Crystal; Space group; Case; Method; Remark; Result; experiment
cubic potassium metatantalate; -; -; r2SCAN; -; "mean electronic relative permittivity 4.913; long-wavelength refractive index (mean over directions) 2.216; birefringence (extraordinary less ordinary index) 0.000"; electronic permittivity = 4.592, refractive index = 2.24 (cubic perovskite, single crystal, paraelectric phase)
titanium orthosilicate; Cmmm, No. 65; uniaxial [100] strain of -0.75%; PBE; doubtful; mean electronic relative permittivity 5.737; -
cesium hexaiodohafnate; Fm-3m, No. 225; under biaxial strain of +3% in the (110) plane; r2SCAN; -; "mean electronic relative permittivity 3.591; long-wavelength refractive index (mean over directions) 1.895"; -
CsCl-type CsI; Pm-3m; -; PBEsol; -; mean electronic relative permittivity 3.490; electronic permittivity = 3 (CsCl type, infrared reflectivity oscillator fit)
zinc-blende ZnSe; F-43m, No. 216; under biaxial strain of +3% in the (111) plane; PBE; doubtful; "mean electronic relative permittivity 7.630; long-wavelength refractive index (mean over directions) 2.762"; "unstrained ZnSe (F-43m): electronic permittivity = 5.7; unstrained ZnSe (cubic, F-43m): refractive index = 2.6 (single crystal, at 633 nm)"
hexagonal gallium mononitride; -; with the lattice vectors of AlN; LDA; -; "mean electronic relative permittivity 5.412; long-wavelength refractive index (mean over directions) 2.326; birefringence (extraordinary less ordinary index) 0.019"; "unstrained GaN (P63mc): electronic permittivity = 5.3; unstrained GaN (wurtzite, P63mc): refractive index = 2.5 (298 K, near band gap energy)"
NiHfSi; F-43m, No. 216; P = 8 GPa; PBE; doubtful; "mean electronic relative permittivity 19.36; long-wavelength refractive index (mean over directions) 4.401"; -
ZnCdSSe; P3m1, No. 156; under biaxial strain of -0.5% in the (0001) plane; PBE; doubtful; "mean electronic relative permittivity 6.670; long-wavelength refractive index (mean over directions) 2.583"; -
cubic SrTiO3; Pm-3m; +3% biaxial strain in the (001) plane, other dimensions held; PBE; -; mean electronic relative permittivity 6.355; unstrained SrTiO3 (Pm-3m): electronic permittivity = 5.8 (powder, infrared reflectivity fit)
AlInN₂; P3m1, No. 156; P = 6 GPa; PBE; doubtful; mean electronic relative permittivity 6.260; -
Zn₃CdS₂Se₂; P3m1, No. 156; P = 8 GPa; PBE; doubtful; mean electronic relative permittivity 6.698; -
w-BN; P63mc; -; PBE; -; mean electronic relative permittivity 4.543; BN (F-43m): electronic permittivity = 4.5
wurtzite zinc monoxide; -; uniaxial [0001] strain of +2%; PBEsol; doubtful; mean electronic relative permittivity 5.888; unstrained ZnO (P63mc): electronic permittivity = 3.7
MgCdSTe; R3m, No. 160; under biaxial strain of +2% in the (10-10) plane; PBE; doubtful; "mean electronic relative permittivity 6.458; long-wavelength refractive index (mean over directions) 2.541"; -
K2CO3; P63/mmc; +3% uniaxial strain along [0001]; PBEsol; -; "mean electronic relative permittivity 2.258; long-wavelength refractive index (mean over directions) 1.503; birefringence (extraordinary less ordinary index) -0.140"; unstrained K2CO3 (monoclinic): refractive index = 1.531 (at 589 nm, single value listed)
tetragonal perovskite lead(II) titanate; -; -; LDA; -; mean electronic relative permittivity 7.167; electronic permittivity = 7 (300 K)
Al₅InSb₆; P31m, No. 157; -; PBE; doubtful; "mean electronic relative permittivity 12.55; long-wavelength refractive index (mean over directions) 3.542"; -
Na₆S₅O; P31m, No. 157; under biaxial strain of -1.5% in the (0001) plane; PBE; doubtful; "mean electronic relative permittivity 3.645; long-wavelength refractive index (mean over directions) 1.909"; -
silver monochloride; P6₃/mmc, No. 194; -; r2SCAN; -; "mean electronic relative permittivity 3.726; long-wavelength refractive index (mean over directions) 1.930"; "AgCl (face centered cubic, Fm-3m): refractive index = 2.07 (at 600 nm); AgCl (phase not stated): electronic permittivity = 3.97 (at 5 K or lower)"
Ga2AlN3; R3; -; r2SCAN+D3(BJ); -; mean electronic relative permittivity 5.061; -
zinc-blende cadmium monosulfide; F-43m, No. 216; -; PBE; doubtful; "mean electronic relative permittivity 6.255; long-wavelength refractive index (mean over directions) 2.501"; electronic permittivity = 5.27 (zincblende), refractive index = 2.5 (hawleyite, at 589 nm)
ScInCu₂O₄; P-3m1, No. 164; -; PBE; doubtful; "mean electronic relative permittivity 5.657; long-wavelength refractive index (mean over directions) 2.378"; -
defect chalcopyrite CdIn2Te4; I-4; -0.8% uniaxial strain along [001]; PBEsol; doubtful; "mean electronic relative permittivity 10.41; long-wavelength refractive index (mean over directions) 3.227"; -
TiZrN₂Br₂; Pmm2, No. 25; -; PBE+D3(BJ); doubtful; mean electronic relative permittivity 7.366; -
W₂SeTe₃; P3m1, No. 156; -; PBE+D3(BJ); doubtful; "mean electronic relative permittivity 16.07; long-wavelength refractive index (mean over directions) 4.009"; -
barium aluminum tantalate; Fm-3m, No. 225; -; PBEsol; -; "mean electronic relative permittivity 4.712; long-wavelength refractive index (mean over directions) 2.171; birefringence (extraordinary less ordinary index) 0.000"; -
Tl3AsSe3; R3m; -2% biaxial strain in the (10-10) plane; PBE; doubtful; "mean electronic relative permittivity 10.85; long-wavelength refractive index (mean over directions) 3.293"; unstrained Tl3AsSe3 (R3m): refractive index = 3.15 (single crystal, at 3390 nm, light polarisation listed as perpendicular, [100] acoustic wave)
SnGe₃O₈; Cmmm, No. 65; -; PBE; doubtful; "mean electronic relative permittivity 4.731; long-wavelength refractive index (mean over directions) 2.175"; -
Zn₂CdMg₃Te₆; P3m1, No. 156; -; PBE; doubtful; "mean electronic relative permittivity 7.204; long-wavelength refractive index (mean over directions) 2.684"; -
caesium silver indium chloride double perovskite; Fm-3m, No. 225; -; PBEsol; doubtful; "mean electronic relative permittivity 3.991; long-wavelength refractive index (mean over directions) 1.998"; -
ScInN2; R-3m; -; PBEsol; -; mean electronic relative permittivity 9.351; -
rhombohedral CsGeBr3; R3m; +2% biaxial strain in the (0001) plane; PBEsol; doubtful; "mean electronic relative permittivity 4.028; long-wavelength refractive index (mean over directions) 2.007"; -